DFT (PBEsol) run on full-Heusler MnFe2Si finished: volume = 10.5 Å³/atom [measured: volume = 10.92 Å³/atom (diffraction)]
r2SCAN meta-GGA run on Ca6BiSbN2 (space group Fm-3m, no. 225) (remark: without LO-TO splitting) finished: highest-frequency Γ mode without LO–TO splitting = 423 cm⁻¹
DFT (PBE) run on α-cristobalite-like CO2 (remark: doubtful; without LO-TO splitting) finished: highest-frequency Γ mode without LO–TO splitting = 1218 cm⁻¹ [measured: CO2 (alpha-CO2 (cubic), Pa-3): highest zone-centre phonon = 2344 cm⁻¹ (film, 65 K, infrared transmission spectroscopy)]
SevenNet-0 (machine-learned potential) run on HfSnSiGeO8 (space group I-4m2, no. 119) finished: enthalpy of formation = -2.37 eV per atom
DFT (PBE) run on ordered CoGa0.5Al0.5 (space group P4/mmm, no. 123), +0.8% biaxial strain parallel to (100) (remark: without LO-TO splitting) finished: highest-frequency Γ mode without LO–TO splitting = 345 cm⁻¹
GW (G0W0 from PBE) run on ordered AlP0.75As0.25 (space group Amm2, no. 38), +1% biaxial strain parallel to (001) finished: computed E_g (direct) = 2.084 eV
rVV10 run on K2CdF2Cl2 (space group I4/mmm, no. 139) finished: reciprocal of the direction-averaged inverse hole effective mass = 0.737 mₑ
DFT (PBEsol) run on La8N4S3Se3 (space group Pm, no. 6), -1.5% biaxial strain parallel to (001) finished: volume = 23.9 Å³/atom
DFT (PBEsol) run on AuNi4In3 (space group P-6m2, no. 187) finished: magnetic moment per atom = 0.21 μ_B/atom
DFT (PBE) run on Li2NiCo3O8 (space group R3m), at 4.5 GPa finished: magnetic moment per atom = 0.07 μ_B/atom
PET-MAD-S 1.6 (machine-learned potential) run on HfSiC2 (space group Cm), -3% biaxial strain in the (001) plane finished: volume = 11.4 Å³/atom
DFT-LDA run on ordered CdS0.5Se0.5 (space group P3m1, no. 156), +2.4% biaxial strain parallel to (10-10) (remark: doubtful: the gap is so narrow that the bands may be crossed or inverted) finished: computed E_g (direct) = 0.143 eV
DFT (PBE) run on RuFe2Ni (space group P4/mmm, no. 123) finished: lattice parameter a = 2.978 Å, lattice constant c = 5.577 Å, ρ = 9.112 g/cm³, ⟨d_NN⟩ = 2.508 Å, distance from nickel to the closest atom in its first coordination shell = 2.491 Å, maximum distance from Ni to its first-shell neighbors = 2.978 Å
rev-vdW-DF2 run on CuFeOTe (space group P4/nmm, no. 129), -1.2% biaxial strain parallel to (001) finished: magnetic moment per atom = 0.84 μ_B/atom
PET-OMAD-S (machine-learned potential) run on PdAuAgSb (space group R-3m, no. 166), 5 GPa finished: volume = 17.2 Å³/atom
HSE06 hybrid DFT run on Cs2AgYF6 (space group I4/mmm) finished: computed bandgap = 5.27 eV